Computed values

Calculations on SbSe (Cmce, #64) (temperature: 600, bands: hse06, carriers: electrons, doping: 19) with strained cells' levels (r2SCAN, without spin-orbit coupling) yield an electrons' deformation potential of 3.7 eV. Calculations on Al$_4$SiCN$_4$ (Cmc2$_1$, #36) with MPB, on r2SCAN with the gap of HSE06 yield a shortest wavelength at which a waveguide's dispersion is anomalous of 553 nm. With r2SCAN's bands fitted to HSE06's (with spin-orbit coupling), we obtain for CaSnSe2 (I41/amd) (temperature: 300, bands: hse06, doping: 19) a band gap of the bands used, in HSE06 with spin-orbit coupling, negative for an overlap of 0.91 eV. Calculations on B-Ta2O5 (C2/c) with r2SCAN yield a density of 8.75 g/cm³, an energy above competing phases of -112 meV/atom and a cohesive energy of 7.39 eV/atom. Experimentally, Ta2O5 (phase not stated) has a density of 8.2 g/cm³ (printed as specific gravity) and a cohesive energy of 7.16 eV per atom (atomization enthalpy at 298 K, from measured heats, thermochemical cycle). Calculations on Cu$_2$ZnGeTe$_4$ (I-4, #82) with HSE06 yield a theoretical least direct gap of 0.73 eV. With PBE0, we obtain for HfO$_2$ (hafnium(IV) oxide) (C2/m, #12) (remark: without LO-TO splitting) a top optical phonon of 797 cm-1. As measured, HfO2 (monoclinic, P21/c) has a highest zone-centre phonon of 774 cm⁻¹ (highest Raman-active mode, Raman spectroscopy). With r2SCAN, we obtain for sulvanite-type Cu$_3$NbTe$_4$ a shear modulus of 23 GPa and a Young's modulus of 57 GPa. With r2SCAN+rVV10, we obtain for BeTe (beryllium telluride) (F-43m, #216) (temperature: 300) a lattice thermal conductivity in its best direction at 300 K by the Boltzmann equation in r2SCAN of 83.42 W/(m K), a mean lattice thermal conductivity with one isotope of each element at 300 K by the Boltzmann equation in r2SCAN of 168.91 W/(m K), a share of the heat-carrying phonons' scattering that is by four-phonon collisions at 300 K by the Boltzmann equation in r2SCAN of 10.7 %, a free path beyond which half of the heat is carried at 300 K by the Boltzmann equation in r2SCAN of 177.3 nm, a lattice thermal conductivity along a at 300 K by the Boltzmann equation in r2SCAN of 83.42 W/(m K) and a lattice thermal conductivity along b at 300 K by the Boltzmann equation in r2SCAN of 83.42 W/(m K). Calculations on a CuNi$_3$O$_7$(-111) slab (P-1, #2) with r2SCAN yield a surface energy of 0.90 J/m2. Calculations on ordered PbZr$_{0.5}$Ti$_{0.5}$O$_3$ (R3m, #160) with r2SCANh yield an electronic permittivity of 5.77, a lowest optical vibration at Γ of 32 cm⁻¹ and a highest vibration at Γ, with the longitudinal shift of 817 cm⁻¹. Experiment gives PbZr0.5Ti0.5O3 (perovskite, P4mm) an electronic permittivity of 5.64 (film, spectroscopic ellipsometry). Calculations on CuBe$_2$AlO$_4$ (P-3m1, #164) (temperature: 300, mass of: Cu, mass: 107.9) with Boltzmann equation in PET-MAD, on a structure that the potential relaxed and DFT didn't, with Cu's mass set to 107.9 yield a mean lattice thermal conductivity at 300 K by the Boltzmann equation in a learned potential, with one element's mass changed of 76.25 W/(m K), a lattice thermal conductivity in its best direction at 300 K by the Boltzmann equation in a learned potential, with one element's mass changed of 95.46 W/(m K), a lattice thermal conductivity in its worst direction at 300 K by the Boltzmann equation in a learned potential, with one element's mass changed of 37.84 W/(m K), a ratio of the best direction's lattice thermal conductivity to the worst's at 300 K by the Boltzmann equation in a learned potential, with one element's mass changed of 2.52, a mean lattice thermal conductivity with one isotope of each element at 300 K by the Boltzmann equation in a learned potential, with one element's mass changed of 78.18 W/(m K) and a mean width of the phonons, as a share of their frequency, at 300 K by the Boltzmann equation in a learned potential, with one element's mass changed of 0.50 %. Calculations on Bi$_2$SeS$_2$ (Pnma, #62) with Meep, on r2SCAN with the gap of HSE06 yield a wire-grid extinction ratio at 365 nm of 53.5 dB and a wire-grid transmittance at 365 nm of 55 %. Calculations on BaZrSb$_2$O$_6$ (P-3m1, #164) with r2SCANh, of the electrons alone, at long wavelengths yield a birefringence of 0.093 and a refractive index of 1.910. Calculations on EuTa2WS6 (R32) (temperature: 300) with Boltzmann equation in PET-OMat, on a structure that the potential relaxed and DFT didn't yield a share of the lattice thermal conductivity that is tunnelling between modes at 300 K by the Boltzmann equation in a learned potential of 0.65 %, a share of the heat-carrying phonons' scattering that is by four-phonon collisions at 300 K by the Boltzmann equation in a learned potential of 8.8 %, a free path beyond which half of the heat is carried at 300 K by the Boltzmann equation in a learned potential of 60.0 nm, a lattice thermal conductivity along a at 300 K by the Boltzmann equation in a learned potential of 11.92 W/(m K), a lattice thermal conductivity along b at 300 K by the Boltzmann equation in a learned potential of 11.92 W/(m K) and a lattice thermal conductivity along c at 300 K by the Boltzmann equation in a learned potential of 3.85 W/(m K). Calculations on NaPbLaTe$_3$ (Imm2, #44) with HSE06 yield a theoretical band gap of 2.15 eV. With r2SCAN, we obtain for CsRbPbSi (I4$_1$/a, #88) a net moment of 0.00 μB/atom. With HSE06, we obtain for rock-salt nickelous oxide (temperature: 300) a share of the heat-carrying phonons' scattering that is by four-phonon collisions at 300 K by the Boltzmann equation in HSE06 of 9.6 %, a free path beyond which half of the heat is carried at 300 K by the Boltzmann equation in HSE06 of 165.6 nm and a rise in the lattice thermal conductivity in HSE06 at 300 K with one isotope of each element of 3.5 %. Calculations on NaAlO$_2$ (sodium aluminum dioxide) (P6$_3$/mmc, #194) with TASK yield a theoretical excess of the least direct gap over the band gap in TASK of 0.09 eV. With r2SCAN, we obtain for Hf$_3$Ni$_3$Sb$_4$ (I-43d, #220) a bulk modulus of 134 GPa. With r2SCAN, we obtain for coesite (silicon(IV) oxide) a highest vibration at Γ, without the longitudinal shift of 1226 cm⁻¹, a share of the strongest infrared line between 770 and 1250 cm⁻¹ in the strength of all of 22 %, a strength of the strongest infrared line between 770 and 1250 cm⁻¹ of 569 km/mol per formula unit, a strength per volume of all the infrared lines between 770 and 1250 cm⁻¹ of 53.69 km/mol per Å³ and a strongest infrared line between 770 and 1250 cm⁻¹ of 1069 cm⁻¹. As measured, SiO2 (rutile (stishovite), P42/mnm) has a highest zone-centre phonon of 967 cm⁻¹ (Raman scattering). Calculations on Ba$_4$PtSb$_2$ (I-42d, #122) with r2SCAN+rVV10 yield an energy of formation of -1.13 eV/atom. With r2SCAN, we obtain for Ni$_6$Fe$_3$S$_8$ (R3m, #160) an energy of formation of -0.47 eV/atom. With r2SCAN, we obtain for Ca$_2$OCl$_2$ (C2/c, #15) a density of 2.55 g/cm³ and a cohesive energy of 4.84 eV/atom. With r2SCAN, we obtain for AuCd2Zn (Fm-3m) a net moment of 0.00 μB/atom.